Computed values

Compound	Space group	Case	Theory	Remark	Result	lab value
HfO₂	-	thin film exposing the (001) face, ~10 Å thick, outermost O replaced by Se	HSE06@PBE	-	ionization potential 6.80 eV	-
Se₂Ta	P6₃/mmc, hexagonal	2D sheet, 1L	PBE+D3(BJ)	-	work function 5.35 eV	Se2Ta (P63/mmc): work function = 5.5 eV (film, 4 layers, in-situ ultraviolet photoemission)
TiAl3-type Ga₃Ta(100) surface	-	slab thickness = 5.8 Å	PBE	-	density of states within about 0.2 eV of the Fermi level 0.670 states/eV per atom	-
B₂CoFe₃(110) surface	Fmm2, orthorhombic	slab thickness = 7.2 Å	PBE	-	mean distance to the nearest neighbour 2.046 Å; distance between the film's outermost nuclei 6.491 Å; shortest distance between two atoms 1.915 Å	-
AuCuSnBi	P3m1	-	PET-MAD-S 1.6 (machine-learned potential)	-	bulk modulus 82 GPa	-
zinc blende CHf(110) surface	-	slab thickness = 3.5 Å	PET-OMAD-S (machine-learned potential)	-	surface energy 1.96 J/m2	CHf (phase not stated): mean surface energy = 2.13 J/m² (1723 K, multiphase equilibrium)
WTiSiGe	Pmm2	neutral Ge-on-W antisite, 32-atom cell, from the pure elements	AM05	doubtful: it includes the strain energy of another functional's geometry	formation energy 0.74 eV	-
N₂VW	Imm2, orthorhombic	-	MACE-MPA-0 (machine-learned potential)	-	shear modulus (Hill average) 143.6 GPa; Young's modulus (Hill average) 376.8 GPa	-